Computed values

InTlGeCl₆ in P312 by r²SCAN+rVV10 shifted to the HSE06 gap → refractive index at 589 nm (across c) 2.00, refractive index at 589 nm (along c) 1.99
PbSe2 in C2/m by HSE06 → theoretical band gap 1.04 eV
Mg2Ga2Sn in P4/mbm by r²SCAN → wavelength (dip in reflectance) 390 nm, reflectance (dip in reflectance) 68 %
ZnInSbF$_6$ in P3, Mössbauer signal from 121Sb nuclei by r²SCAN+rVV10 → isomer shift against InSb (Sb) -8.11 mm/s, quadrupole coupling (Sb) 11.04 mm/s, field gradient Vzz (Sb) -25.2 ×10²¹ V/m², field gradient's asymmetry (Sb) 0.00
PtAg$_{14}$Au in Amm2 by r²SCAN → electrons per atom (filled shells, Pt 5d) 9.3, band centre from the Fermi level (filled shells, Pt 5d) -2.34 eV, electrons per atom (filled shells, Ag 4d) 9.9, band centre from the Fermi level (filled shells, Ag 4d) -4.69 eV, electrons per atom (filled shells, Au 5d) 9.8, band centre from the Fermi level (filled shells, Au 5d) -4.29 eV
Cu$_3$GeSe$_2$S$_2$ in C2 by r²SCAN → resistivity times mean free path along worst axis 22.4 ×10⁻¹⁶ Ω m²
Ti$_4$Pd$_3$Zn$_2$ in P$\bar{3}$m1 by r²SCAN → plasma frequency 2.57 eV, rms Fermi velocity 2.80 ×10⁵ m/s, resistivity times mean free path 22.6 ×10⁻¹⁶ Ω m², lowest plasma frequency 2.29 eV, highest plasma frequency 3.04 eV, resistivity times mean free path along best axis 17.9 ×10⁻¹⁶ Ω m²
Ag$_2$SnGeS$_4$ in Pmn2$_1$ by r²SCAN → nearest neighbours (Ge–S) 2.21 Å, nearest neighbours (Ag–S) 2.56 Å, nearest neighbours (Sn–S) 2.62 Å
Zr$_6$FeTe$_2$ in P$\bar{6}$2m by r²SCAN → sizes of spin moments (with spin-orbit coupling, Fe) 1.83 μB, net spin moment (with spin-orbit coupling) 1.71 μB per formula unit
SrThNb$_2$O$_8$ in I$\bar{4}$ by r²SCAN → volume 13.8 Å³ per atom
SrFeSi$_4$O$_{10}$ in P4/ncc by r²SCAN+U → mean Bader charge (Sr) 1.69 e, mean Bader charge (Fe) 1.47 e, mean Bader charge (Si) 3.35 e, mean Bader charge (O) -1.66 e
Zr$_4$C$_2$SbTe in P$\bar{6}$m2 by r²SCAN → wavelength (dip in reflectance) 420 nm, reflectance (dip in reflectance) 37 %
K$_3$(AsF$_6$)Cl$_2$ in C2/m by r²SCAN → electron density of states mass 1.1 m_e, effective density of conduction states at 300 K 2.8e+19 per cm³, distance to the next conduction band 1.88 eV, hole mass 5.4 m_e, hole density of states mass 6.2 m_e, effective density of valence states at 300 K 3.9e+20 per cm³
La$_4$Pd$_3$Cu in Pmm2 by r²SCAN → wavelength (dip in reflectance) 450 nm, reflectance (dip in reflectance) 40 %
Ag5AtF4 in C2/m by r²SCAN → mean Bader charge (Ag) 0.62 e, mean Bader charge (At) -0.10 e, mean Bader charge (F) -0.75 e
Cs$_2$ZnSe$_2$ in Ibam by r²SCAN+rVV10 shifted to the HSE06 gap → onset of direct absorption at 1 per μm 3.40 eV, theoretical onset above band gap 0.16 eV, onset of direct absorption at 10 per μm 4.04 eV, direct absorption at 589 nm 0.00 per μm, efficiency of an ideal solar cell 0.5 μm thick by direct absorption 1.6 %
Mg$_2$Pd$_3$Au$_2$ in C2/m by r²SCAN → elastic constant (C44) 60.1 GPa, elastic constant (C55) 37.7 GPa, elastic constant (C66) 60.0 GPa, elastic constant (C15) -19.5 GPa, elastic constant (C25) 0.3 GPa, elastic constant (C35) 12.9 GPa
ordered Mg$_{0.25}$Zn$_{0.75}$S in P$\bar{4}$3m by HSE06 → theoretical least direct gap 3.58 eV, theoretical band gap with spin-orbit coupling 3.56 eV [expt.: Mg0.25Zn0.75S (alloy, P63mc): band gap = 3.95 eV (film, 300 K, optical transmission)]
Sc$_2$Ir$_2$Zn in C2/c by r²SCAN → states at the Fermi level per eV per atom of its element (Sc 3d) 0.38, states at the Fermi level per eV per atom of its element (Ir 5d) 0.25, states at the Fermi level per eV per atom of its element (Zn 3d) 0.012
Rh$_5$IrPd$_2$ in I4/mmm by r²SCAN → colour CIELAB (L*) 92, colour CIELAB (a*) -1, colour CIELAB (b*) 3, colour CIELAB (C*) 3
Zr2Ni2Zn3 in C2/m by r²SCAN → elastic constant (C11) 202 GPa, elastic constant (C12) 108 GPa, elastic constant (C13) 96.5 GPa, elastic constant (C22) 203 GPa, elastic constant (C23) 109 GPa, elastic constant (C33) 199 GPa
TaV$_3$Ru$_4$ in R$\bar{3}$m by r²SCAN → states at the Fermi level per eV per atom of its element (Ta 5d) 0.31, states at the Fermi level per eV per atom of its element (V 3d) 1.36, states at the Fermi level per eV per atom of its element (Ru 4d) 0.43
Y6As2P3Se in C2/m by r²SCAN → shear modulus 61.5 GPa, Young's modulus 149 GPa, Poisson ratio 0.21, density 5.00 g/cm³, hydrostatic bulk modulus 87.2 GPa, universal anisotropy index 0.43
scandium trialuminide in P6$_3$/mmc by r²SCAN → states at the Fermi level per eV per atom of its element (Sc 3d) 0.39, states at the Fermi level per eV per atom of its element (Al 3p) 0.13
VIrPtZn in P4mm by r²SCAN → field gradient Vzz (V) 0.81 ×10²¹ V/m², field gradient's asymmetry (V) 0.00, quadrupole coupling size (V) 1.02 MHz, highest NQR line (V) 0.218 MHz, field gradient Vzz (Zn) -0.72 ×10²¹ V/m², field gradient's asymmetry (Zn) 0.00
La4GaBiN in Cmcm by r²SCAN+rVV10 → states at the Fermi level per eV per atom of its element (La 5d) 0.94, states at the Fermi level per eV per atom of its element (La 4f) 0.099, states at the Fermi level per eV per atom of its element (Ga 4s) 0.015, states at the Fermi level per eV per atom of its element (Ga 4p) 0.32, states at the Fermi level per eV per atom of its element (Bi 6s) 0.006, states at the Fermi level per eV per atom of its element (Bi 6p) 0.083
EuMgGe in Pnma by r²SCAN → nearest neighbours (Mg–Ge) 2.77 Å, nearest neighbours (Eu–Ge) 3.17 Å
Mn$_3$B in I$\bar{4}$ by r²SCAN → plasma frequency 1.05 eV, rms Fermi velocity 1.07 ×10⁵ m/s, resistivity times mean free path 50.9 ×10⁻¹⁶ Ω m²
TiV$_4$Ru$_5$ in P4/mmm by r²SCAN → mean Bader charge (Ti) 1.44 e, mean Bader charge (V) 1.11 e, mean Bader charge (Ru) -1.18 e
CsNa$_4$Au$_3$F$_{12}$ in Im$\bar{3}$ by r²SCAN → mean Bader basin volume (Cs) 30.1 Å³, mean Bader basin volume (Na) 8.0 Å³, mean Bader basin volume (Au) 19.5 Å³, mean Bader basin volume (F) 14.7 Å³
hexagonal MnFeGe by r²SCAN → net magnetic moment 1.90 μB per atom
PtAuZn$_6$ in C2/m by r²SCAN → plasma frequency 7.18 eV, rms Fermi velocity 11.0 ×10⁵ m/s, resistivity times mean free path 10.8 ×10⁻¹⁶ Ω m², lowest plasma frequency 6.70 eV, highest plasma frequency 7.85 eV, resistivity times mean free path along best axis 9.29 ×10⁻¹⁶ Ω m²